DFT results

[DFT (r2SCAN)] MgTi2O2(PO4)2 [P21/c]: volume = 11.6 Å³ per atom
[DFT (r2SCAN)] Ca6GaN5 [P63/mcm]: volume = 17.3 Å³ per atom
[r2SCAN+rVV10] La4As3 [I-43d]: volume = 27.6 Å³ per atom
[DFT (r2SCAN)] lithium zinc germanate [Pmn21]: volume = 10.7 Å³ per atom
[DFT (r2SCAN)] YAuGeS3 [Pnma]: volume = 22.5 Å³ per atom
[DFT (r2SCAN)] KAlSiO4 [P31c]: volume = 14.4 Å³ per atom; vs experiment: volume = 14.32 Å³/atom (diffraction)
[DFT (r2SCAN)] AgCu2PSe4 [I-42m]: volume = 21.8 Å³ per atom
[DFT (r2SCAN)] AgB3O5 [Pna21]: volume = 9.3 Å³ per atom
[DFT (r2SCAN)] Cu8O7 [Cm]: volume = 11.2 Å³ per atom
[DFT (r2SCAN)] Cs2Al2Sb2O7 [P-3m1]: volume = 19.6 Å³ per atom
[r2SCAN+rVV10] ordered WTe1.5Se0.5 [Pm]: volume = 25.5 Å³ per atom
[r2SCAN+rVV10] maslovite (BiPtTe): volume = 24.9 Å³ per atom